Compound & Space group & System & measured & Functional & Remark & Result \\
\hline
Sc2NF & No. 166 & - & - & the RPA on the bulk modulus (on r2SCAN's orbitals) & - & B0 (RPA) 109.9 GPa \\
Ti3Zn2 & No. 139 & - & - & r²SCAN & the magnetic order is undecided & largest atomic magnetic moment 0.72 μB; volume magnetization μ0M 0.11 T; abs(P(EF)) 10 %; lowest energy among non-FM spin configurations, referenced to FM 1 meV per magnetic atom \\
SrRuO3 & Pnma & - & saturation moment per atom 0.32 μB (orthorhombic perovskite, single crystal, magnetization) & r²SCAN & - & magnetic moment per atom 0.40 μB/atom \\
CoTi2S4 & No. 12 & - & - & r²SCAN & - & magnetic moment per atom 0.00 μB/atom \\
MnGaAl3 & No. 166 & - & - & r²SCAN & - & bulk modulus B 83 GPa \\
NaYZrS4 & No. 10 & - & - & r²SCAN & - & ρ_calc 3.25 g/cm3; formation energy ΔEcp relative to the most competing phases 45 meV/atom; cohesive energy of the solid 5.19 eV per atom \\
tetraarsenic trisulfide & No. 62 & (101) slab & - & r2SCAN+rVV10 & - & E_surf 0.16 J m⁻² \\
HfZrC & No. 12 & - & - & GGA-PBEsol & - & magnetic moment per atom 0.00 μB/atom \\
VRh8 & I4/mmm & (110) surface & - & r²SCAN & - & E_vac − EF 4.83 eV \\
Y2O2(O2) & No. 12 & - & - & an optimally tuned hybrid (PBE-based) & - & SR exact-exchange weight from optimal tuning 34.1 %; Wannier function spread (tuning orbital) 1.91 Å² \\
La2SnO2 & No. 139 & - & - & r²SCAN & - & shear modulus 31.6 GPa; tensile modulus 80 GPa \\
HfV2O6 & No. 60 & - & - & HSEsol & - & volume 9.9 Å^3/atom \\
Y2MnIr3 & No. 194 & (10-12) slab & - & r²SCAN & - & E_surf 1.83 J m⁻² \\
BaAl3Si & I4mm & - & - & r²SCAN & - & bulk modulus B 58 GPa \\
Zn4Se3S & R3m & - & - & r²SCAN & - & shear modulus 31 GPa; tensile modulus 81 GPa \\
In7Te & No. 225 & (311) slab & - & r2SCAN+rVV10 & - & E_surf 0.47 J m⁻² \\
2H-zinc(II) selenide & - & - & band gap 2.8 eV (wurtzite) & HSE & - & computed E_gap 2.46 eV \\
Mn2Rh & No. 63 & (001) slab & - & r²SCAN & - & E_vac − EF 4.20 eV \\
K2Ga2Sb2O7 & No. 164 & (0001) slab & - & r²SCAN & - & E_surf 0.25 J m⁻² \\
PF5 & P63/mmc & - & - & evGW0 & - & computed E_gap 14.15 eV \\
Sm3FeAlS7 & No. 173 & - & - & r²SCAN & - & ρ_calc 4.92 g/cm3; formation energy ΔEcp relative to the most competing phases 3 meV/atom \\
Cu2BeSnTe4 & No. 82 & - & - & r²SCAN & - & ρ_calc 5.83 g/cm3; formation energy ΔEcp relative to the most competing phases 14 meV/atom \\
Ca4Ni3C5 & C2/m & (201) surface, no spin & - & r²SCAN & - & E_vac − EF 3.22 eV \\
TiMnFe4 & No. 164 & (01-12) slab & - & r²SCAN & - & E_surf 2.17 J m⁻² \\